Computed values

[PET-MAD-S 1.6 (machine-learned potential)] ZnGaAl (space group P4mm) (remark: doubtful: it relaxed to a cell whose proportions differ from the given one's by over 8%): cell volume per atom = 17.0 Å³ per atom
[GGA-PBE] cubic cadmium telluride, +1% (111) biaxial strain: cell volume per atom = 36.7 Å³ per atom; vs experiment: unstrained CdTe (F-43m): volume 34.01 Å³/atom (diffraction)
[PET-OMAD-S (machine-learned potential)] KAg3Se2 (space group C2/m), -1.5% biaxial strain in the (010) plane: cell volume per atom = 22.6 Å³ per atom; vs experiment: unstrained KAg3Se2 (C2/m): volume 23.98 Å³/atom (diffraction)
[GGA-PBE] IrCoAl2 (space group I4/mmm): cell volume per atom = 12.8 Å³ per atom
[GGA-PBEsol] SiO2 (space group Cc): cell volume per atom = 15.5 Å³ per atom; vs experiment: volume 14.74 Å³/atom (diffraction)
[LDA] GaInSb2 (space group P3m1): cell volume per atom = 30.7 Å³ per atom
[PET-MAD-S 1.6 (machine-learned potential)] WMo2Si6 (space group C222): cell volume per atom = 13.3 Å³ per atom
[SevenNet-0 (machine-learned potential)] cubic double perovskite Ba2BiSbO6: cell volume per atom = 16.3 Å³ per atom; vs experiment: volume 15.79 Å³/atom (diffraction)
[PET-OMat-S (machine-learned potential)] CsFe2SiAs (space group I4mm), +1.5% (001) biaxial strain (remark: doubtful: it relaxed to a cell whose proportions differ from the given one's by over 8%): cell volume per atom = 22.8 Å³ per atom
[LDA] SnCdO2 (space group Imma): cell volume per atom = 16.2 Å³ per atom
[GGA-PBE] VNbN2 (space group P6_3/mmc): cell volume per atom = 9.8 Å³ per atom
[PBE+U] FeTl2F8 (space group P2_1/c): cell volume per atom = 15.3 Å³ per atom